Computed values

With PET-OMAD-S+D3(BJ) (machine-learned potential), we obtain for MgCd4S2Te3 (R3m) a bulk modulus K of 49 GPa.
Calculations on MgBeZnTe3 (P3m1) with MACE-MPA-0 (machine-learned potential) yield a bulk modulus K of 51 GPa.
With rVV10, we obtain for SnPt3S8 (P2/m) a bulk modulus K of 47 GPa.
With DFT (PBEsol), we obtain for TiMo2W3PtAl (P1) a bulk modulus K of 257 GPa.
Calculations on FePd2Au (P4/mmm) with EAM (force field) yield a bulk modulus K of 173 GPa.
With MACE-MPA-0 (machine-learned potential), we obtain for Fe2CoNi3 (P-3m1) a bulk modulus K of 186 GPa.
Calculations on Sc4Rh2AuCu (R-3m) with PET-MAD-S 1.6 (machine-learned potential) yield a bulk modulus K of 116 GPa.
With DFT (PBEsol), we obtain for CsTlCu2Cl4 (I222) a bulk modulus K of 10 GPa.
Calculations on RhPd4Pt4 (Cm) with PET-OMat-S (machine-learned potential) yield a bulk modulus K of 202 GPa.
Calculations on Co3CuNi4 (P2/m) with SevenNet-l3i5 (machine-learned potential) yield a bulk modulus K of 209 GPa.
Calculations on TiVS3 (P2_1/m) with MACE-MPA-0 (machine-learned potential) yield a bulk modulus K of 72 GPa.
With DFT (PBEsol), we obtain for Ga2BP3 (P3m1) a bulk modulus K of 100 GPa.
With DFT (PBEsol), we obtain for Sc2Zr2SeS5 (Pm) a bulk modulus K of 46 GPa.
With r2SCAN meta-GGA, we obtain for CaNb2Ru3 (P4/mmm) a bulk modulus K of 140 GPa.
With HSE06 hybrid DFT, we obtain for Gd2S3-type Y2O3 (Pnma) a bulk modulus K of 151 GPa. Experimentally, Y2O3 (Ia-3) has a bulk modulus of 146 GPa (powder, equation of state).
Calculations on In2SeS (P63mc) with PET-OMat-S+D3(BJ) (machine-learned potential) yield a bulk modulus K of 31 GPa.
Calculations on Zr3Pd2NiAl3 (P-62m) with MACE-MPA-0 (machine-learned potential) (remark: doubtful: it relaxed to a cell whose proportions differ from the given one's by over 8%) yield a bulk modulus K of 125 GPa.
Calculations on Sc2SbAsS6 (Pm) with PET-MAD-S 1.6+D3(BJ) (machine-learned potential) yield a bulk modulus K of 34 GPa.
Calculations on KMnSbI6 (P312) with MACE-MPA-0 (machine-learned potential) yield a bulk modulus K of 10 GPa.
With DFT (PBEsol), we obtain for Mg3RhAg2 (P4/mmm) a bulk modulus K of 85 GPa.
Calculations on TiSiGe (Pm) with PET-OMat-S (machine-learned potential) yield a bulk modulus K of 112 GPa.
Calculations on Al3GaSb2As2 (Amm2) with DFT (PBEsol) yield a bulk modulus K of 56 GPa.
Calculations on Zn2AlGa3Se8 (R-3m) with r2SCAN meta-GGA yield a bulk modulus K of 74 GPa.
Calculations on HfTa3C2 (P-3m1) with MACE-MPA-0 (machine-learned potential) yield a bulk modulus K of 216 GPa.
With PET-OMat-S (machine-learned potential), we obtain for Fe8Pt (I4/mmm) a bulk modulus K of 155 GPa.
Calculations on Mn2Ge (P-62m) with MACE-MPA-0 (machine-learned potential) (remark: doubtful: it relaxed to a cell whose proportions differ from the given one's by over 8%) yield a bulk modulus K of 99 GPa.
Calculations on Hf3Zr2TaN6 (P3m1) with DFT (PBEsol) yield a bulk modulus K of 286 GPa.
Calculations on Na2CrO4 (I-42m) with DFT (PBEsol) yield a bulk modulus K of 27 GPa.
With DFT (PBEsol), we obtain for Pd4Cu3In2 (C2/m) a bulk modulus K of 160 GPa.
Calculations on K4Ag2Au2SeS3 (Imm2) with r2SCAN meta-GGA yield a bulk modulus K of 34 GPa.
Calculations on Mo6NiRh (Pm-3) with DFT (PBEsol) yield a bulk modulus K of 277 GPa.
Calculations on Al2AsSb (R-3m) with PET-OMat-S (machine-learned potential) yield a bulk modulus K of 65 GPa.